Calculated properties

Formula, Symmetry, Case, Method, Calculated band gap Eg [eV], observed
RbLuOS(11-20), R3m, 5.5 Å thick film, r²SCAN, 2.43, -
BAs, P-6m2, "2D sheet, 4-layer-thick film", rev-vdW-DF2, 0.54, "bulk BAs (cubic (zinc blende), F-43m): band gap 1.82 eV (single crystal, 300 K, UV-visible absorption)"
CsSrCl3, Cmcm, -, GGA-PBEsol, 5.31, -
InGaSe2, Cm, -, HSE03, 1.08, -
Cu3In2AlO6, C2/m, -, revPBE+D3(BJ), 0.61, -
SrZn4Cu, Cmmm, -, GGA-PBEsol, 0.00, -
Ge2SiH, -, sheet, r²SCAN, 1.23, -
CdMgZn3O5, Cm, -, PBE+D4, 0.75, -
trigonal LiNbO3, -, -, HSE, 4.94, "optical gap 3.72 eV (single crystal, nominally pure, congruent composition (Li-deficient), optical transmission edge)"
CuPt-type Ga2AsSb(11-20), -, 8.3 Å thick film, RPBE, 0.82, "bulk GaAs0.5Sb0.5 (alloy, F-43m): band gap 0.81 eV"
hcp Pd, P63/mmc, "(10-10) surface, 18.8 Å film", r²SCAN, 0.00, "bulk Pd (phase not stated): band gap 0 eV (a metal, no gap)"
Mg3ZnCd2Te6(010), Cm, 20.4 Å thick film, GGA-PBEsol, 1.62, -
β-NaFeO2-type LiInSe2, -, -, GGA-PBE, 1.63, "band gap 2.8 eV (295 K, optical absorption)"
PdPtTeSeS2, -, sheet, RPBE, 1.15, -
ZnGeHf2O6, R3, -, r²SCAN, 2.61, -
Sn2SSe, P21/m, -, GGA-PBE, 0.63, -
CuZnO2, -, "(110)-oriented film, t_film ≈ 8 Å, surface ∥ parent {110}_tet, Ge replacing the outermost Cu", HSE03, 2.34, -
LiF, -, -, LDA, 9.07, "band gap 13.7 eV (single crystal, optical absorption)"
CoFe, -, "(110)-oriented film, thickness ~10 Å, Pt replacing the outermost Fe atoms", GGA-PBE, 0.00, -
CoCu3(110), Pmmm, 4.1 Å thick film, GGA-PBEsol, 0.00, -
SnGe2Si5, Cm, -, HSE, 0.90, -
WSi2, -, "(0001)-oriented film, thickness ~9 Å, V replacing the outermost W atoms", GGA-PBE, 0.00, -
TiO2, P63/mmc, -, HSE, 4.89, "TiO2 (anatase, I41/amd): band gap 3.2 eV (bulk value)"
HfGe2SiO8, Pmmm, -, GGA-PBEsol, 1.52, -